Calculated properties

Ba2PbTeO6 [No. 12] was studied in DFT-HSE06, where its computed minimum direct energy gap equals 4.09 eV, its computed fundamental gap including spin–orbit effects equals 2.92 eV, its density equals 7.23 g/cc and its energy above the lowest-energy combination of other phases equals -8 meV/atom.

barium bismuth oxide (Ba7Bi4O) [No. 12] was studied in DFT-HSE06, where its computed minimum direct energy gap equals 1.38 eV and its computed fundamental gap including spin–orbit effects equals 1.08 eV.

Within HSE06+D3, Ag2HgSnTe2Se2 [C2] is found to have a computed minimum direct energy gap of 0.52 eV, a computed fundamental gap including spin–orbit effects of 0.35 eV, a density of 6.73 g/cc and an energy above the lowest-energy combination of other phases of 56 meV/atom.

Within DFT-HSE06, NaBiSe2 [R-3m] is found to have a computed minimum direct energy gap of 1.83 eV and a computed fundamental gap including spin–orbit effects of 1.08 eV.

bismuth scandium sulfide (BiSc3S6) [No. 15] was studied in DFT-HSE06, where its computed minimum direct energy gap equals 2.71 eV.

Zn2GeSe4 [No. 121] was studied in DFT-HSE06, where its computed minimum direct energy gap equals 2.53 eV and its computed fundamental gap including spin–orbit effects equals 2.40 eV.

PtC6N4H12Cl2 [No. 2] was studied in DFT-HSE06, where its computed minimum direct energy gap equals 4.44 eV and its computed fundamental gap including spin–orbit effects equals 4.29 eV.

Cd3ClF5 [No. 10] was studied in DFT-HSE06, where its computed minimum direct energy gap equals 4.35 eV.

ordered Mg0.6Hg0.4Se [No. 119] was studied in DFT-HSE06, where its computed minimum direct energy gap equals 1.45 eV and its computed fundamental gap including spin–orbit effects equals 1.35 eV.

Within DFT-HSE06, zircon-type HfSiO4 is found to have a computed minimum direct energy gap of 7.63 eV.

Experimentally, GaAl2N3 (alloy, P63mc) has a band gap of 4.87 eV (film, optical transmittance and reflectance). gallium aluminum nitride (GaAl2N3) [No. 8] was studied in DFT-HSE06, where its computed minimum direct energy gap equals 4.68 eV and its computed fundamental gap including spin–orbit effects equals 4.68 eV.

Within DFT-HSE06, calcium gallium selenide (Ca2Ga2Se5) [No. 164] is found to have a computed minimum direct energy gap of 0.88 eV and a computed fundamental gap including spin–orbit effects of 0.73 eV.

Within DFT-HSE06, NaTbP2S6 [P-1] (remark: 4f levels left out) is found to have a computed minimum direct energy gap of 3.57 eV and a computed fundamental gap including spin–orbit effects of 3.55 eV.

Within DFT-HSE06, Ag2S2O7 [P-1] is found to have a computed minimum direct energy gap of 4.71 eV.

In the lab, CdSiP2 (I-42d) shows a smallest direct gap of 2.71 eV (chalcopyrite, 90 K, thermoreflectance) and a band gap of 2.2 eV. CdSiP2 [No. 122] was studied in DFT-HSE06, where its computed minimum direct energy gap equals 2.01 eV and its computed fundamental gap including spin–orbit effects equals 2.00 eV.

Mg(SH)Cl [No. 186] was studied in DFT-HSE06, where its computed minimum direct energy gap equals 4.83 eV.